Simulation summary

Compound; Symmetry; Case; Method; Remark; Result; measured
CuFeN; P4/nmm; at 4 GPa; BEEF-vdW; -; net magnetic moment μ 0.70 Bohr magnetons per atom; -
CaPb3Te4; Cmmm; -; PBEsol; -; θ_D from elastic constants 188.3 K; -
PdIrO4; Cmmm; -; LDA; -; net magnetic moment μ 0.00 Bohr magnetons per atom; -
HgZn4Te5; I-4m2; at 6 GPa; SevenNet-0 (machine-learned potential); -; lowest optical phonon frequency at Γ (imaginary shown as negative) 18.06 1/cm; -
BiYO2Se; Cmcm; -; r2SCAN; -; average electron effective mass 0.59 m₀; -
AsPO2F6; P-1; at 8 GPa; PBEsol+D3(BJ); -; calculated E_g 5.13 eV; -
AlPS2Se2; C2; -; PET-OMAD-S+D3(BJ) (machine-learned potential); doubtful: it relaxed to a cell whose proportions differ from the given one's by over 8%; compression modulus 26 GPa; -
Sr3CaSe8; P2; +1.6% uniaxial strain along [001]; PBEsol; -; calculated E_g 0.36 eV; -
AlGa3InSb5; R3m; -2% biaxial strain in the (0001) plane; GAM; -; lowest optical phonon frequency at Γ (imaginary shown as negative) 30.97 1/cm; -
Lu2Pd2PBiO2; P4mm; -; r2SCAN; -; density of states N(E) averaged over approximately E_F ± 0.2 eV 0.592 states/eV per atom; -
TiO2(B); C2/m; +1.5% uniaxial strain along [001]; PBEsol; without LO-TO splitting; top zone-centre optical mode 825 1/cm; TiO2 (C2/m): highest zone-centre phonon 857 cm⁻¹ (nanostructure, Raman spectroscopy)
Zn2In2MgSr; P-3m1; on the lattice of SrMgAg2Zn2; PBEsol; -; ρλ along the c-axis 18.12 10⁻¹⁶ Ω m²; -